Computed values

RbCdCl3 (space group P63/mmc), +1.5% biaxial strain in the (10-10) plane by HSE06+BSE -> refractive index at 589 nm with excitons 1.829 [experiment: unstrained RbCdCl3 (Pnma): refractive index 1.736 (powder, at 589 nm, greatest principal value, grain immersion in white light)]
Sc₂GaN₃ (scandium gallium nitride) (space group Immm), in the unit cell of Sc₂AlN₃ by HSE06+BSE -> refractive index at 589 nm with excitons 3.118
Al₅BN₆ (space group P31m), +1% axial strain in the [0001] direction by HSE06+BSE -> refractive index at 589 nm with excitons 2.166
disilicon dinitride oxide (space group Cmc2₁), ε_biax = +4.5% in the (001) plane, all other strains zero by HSE06+BSE -> refractive index at 589 nm with excitons 1.942 [experiment: unstrained Si2N2O (sinoite, Cmc21): refractive index 1.74 (at 589 nm, least principal value)]
BaGeF₄ (space group P4/mmm) by HSE06+BSE -> refractive index at 589 nm with excitons 1.933
BaB₂SiS₆ (space group P1) by HSE06+BSE -> refractive index at 589 nm with excitons 2.585
aluminum nitride (space group Fm-3m), -1.5% (111) biaxial strain by HSE06+BSE -> refractive index at 589 nm with excitons 2.354 [experiment: unstrained AlN (P63mc): refractive index 2.15 (at 413.3 nm)]
In₂Hf₂O₇ (indium hafnium oxide) (space group C2/m), in the unit cell of Sc₂Hf₂O₇ by HSE06+BSE -> refractive index at 589 nm with excitons 2.051
B3 beryllium selenide by HSE06+BSE -> refractive index at 589 nm with excitons 2.581
Be₃CdS₃Se (space group Pmm2), +1.5% axial strain in the [100] direction by HSE06+BSE -> refractive index at 589 nm with excitons 2.517
Ba₂SrCl₆ (barium strontium chloride) (space group P-62m) by HSE06+BSE -> refractive index at 589 nm with excitons 1.963
magnesium telluride (space group R3m) by HSE06+BSE -> refractive index at 589 nm with excitons 2.774
pyrochlore lutetium pyrogermanate by HSE06+BSE -> refractive index at 589 nm with excitons 2.066
Hf3GeO8 (space group Pmmm) by G0W0+BSE -> refractive index at 589 nm with excitons 2.097
CaHOBr (space group P6₃mc) by HSE06+BSE -> refractive index at 589 nm with excitons 1.955
CsBaCl₃ (cesium barium chloride) (space group P4/mbm) by HSE06+BSE -> refractive index at 589 nm with excitons 1.759